LiMgGa (Pnma), wavelength: 350, thickness: 10 / PBEsol, from the optical spectrum / plasma energy of the free electrons 4.69 eV
BiTeI (F-43m, no. 216) / DFT-r2SCAN / electronic permittivity by r2SCAN 8.53; vs observed: BiTeI (P3m1): electronic permittivity = 19 (in the basal plane)
Lu2Zr3O9 (P1, no. 1) / DFT-r2SCAN / density 7.46 g/cm³ / energy above competing phases 11 meV/atom / cohesive energy 7.45 eV/atom
Li3H2F (Cmcm, no. 63) / DFT-r2SCAN / formation energy -1.34 eV/atom
Ti2NH (P3m1) / DFT-r2SCAN / phonon-limited resistivity at 300 K 15.2 μΩ cm
NaTl(IO3)2 (R3, no. 146) / r2SCANh / volume 17.4 Å³/atom
rosiaite-type PbSb2O6 / DFT-HSE06 / volume 14.8 Å³/atom; vs observed: volume = 14.49 Å³/atom (diffraction)
KLiNb2O6 (R3) / G0W0 with spin-orbit coupling / theoretical band gap 4.57 eV
HoCuGeCl6 (R3, no. 146) / DFT-r2SCAN / hydrostatic piezoelectric coefficient 52.2 pC/N / largest piezoelectric shear coefficient 52.5 pC/N / largest coupling of a shear thickness vibration 13.9 %
trigonal K3Na(SeO4)2 / r2SCAN+rVV10 / volume 15.3 Å³/atom; vs observed: volume = 16.29 Å³/atom (diffraction)
ordered Ba0.5Sr0.5Pd2 (F-43m, no. 216) / DFT-r2SCAN / phonon-limited resistivity at 300 K along the best direction in r2SCAN 26.91 μΩ cm / ratio of the highest to the lowest resistivity by direction in r2SCAN 1 / phonon-limited resistivity at 77 K by Ziman's formula in r2SCAN 5.59 μΩ cm / rise of the phonon-limited resistivity with temperature at 300 K in r2SCAN 0.344 % per K / Drude lifetime of the electrons at 300 K in r2SCAN 31.5 fs / plasma energy in r2SCAN 2.40 eV
KTi2Ni3Bi3 (Imm2, no. 44) / DFT-r2SCAN / volume 20.3 Å³/atom
CaSeBr (P2_1/c, no. 14) / vdW-DF-cx / volume 25.0 Å³/atom
Sc3Ir3SnP2 (P-62m, no. 189) / DFT-r2SCAN / phonon-limited resistivity at 300 K along the best direction 13.74 μΩ cm / ratio of the highest to the lowest resistivity by direction 8.47 / phonon-limited resistivity at 77 K by Ziman's formula in r2SCAN 4.83 μΩ cm / rise of the phonon-limited resistivity with temperature at 300 K in r2SCAN 0.37 % per K / Drude lifetime of the electrons at 300 K in r2SCAN 13.2 fs / plasma energy in r2SCAN 3.33 eV
NbOSBr (C2/m, no. 12) / r2SCAN+rVV10 / formation energy -1.63 eV/atom
Tl2Hg3S4 (C2/c, no. 15) / r2SCAN+rVV10 (remark: without LO-TO splitting) / highest zone-center phonon frequency 352 cm-1
AcCuPb (P6_3/mmc, no. 194) / DFT-r2SCAN / volume 28.2 Å³/atom
Ti4O5 (I4/m) / DFT-r2SCAN / density 5.00 g/cm³ / energy above competing phases 56 meV/atom / cohesive energy 6.61 eV/atom / states at Fermi level 0.39 per eV per atom
CaPbS2 (R-3m, no. 166) / r2SCAN+rVV10 / change of the mean refractive index with pressure 8.78 10⁻³ per GPa / largest stress-optic coefficient 30.17 per TPa / largest acousto-optic figure of merit for longitudinal sound 15.43 10⁻¹⁵ s³/kg / largest Brillouin figure n⁷p²/ρv 862 10⁻⁹ m² s/kg
YNi2SiP (I4mm, no. 107) / DFT-r2SCAN / energy of the cheapest swap of two unlike atoms 2.38 eV
K4CdAs2 (R-3m) / r2SCAN+rVV10 (remark: without LO-TO splitting) / highest zone-center phonon frequency 261 cm-1
CsNaNi4As4 (P4/mmm, no. 123) / DFT-r2SCAN / net magnetic moment 0.00 μB/atom
SnBrF (Cmce, no. 64) / r2SCAN+rVV10 / formation energy -1.65 eV/atom
Rb2Sn2O3 (Pm-3m) / r2SCAN+rVV10 / mean electron effective mass 0.64 m_e